Simulation summary

Q: What does r2SCAN0 give for ordered Cd0.5Zn0.5Te (No. 115)?
A: The calculated band gap is 2.80 eV.

Q: What does PBE give for eskolaite (Cr2O3)?
A: The calculated band gap is 1.80 eV.
Experimentally, it has a band gap of 3.4 eV.

Task: estimate the revPBE result for MnFePtNi9 (No. 99) (biaxial ε∥ = +2%, (110) plane).
Answer: calculated band gap 0.00 eV

Task: estimate the PBE result for ordered NiSi0.75Ge0.25 (No. 6) (+2% strain applied along the [100] axis).
Answer: calculated band gap 0.00 eV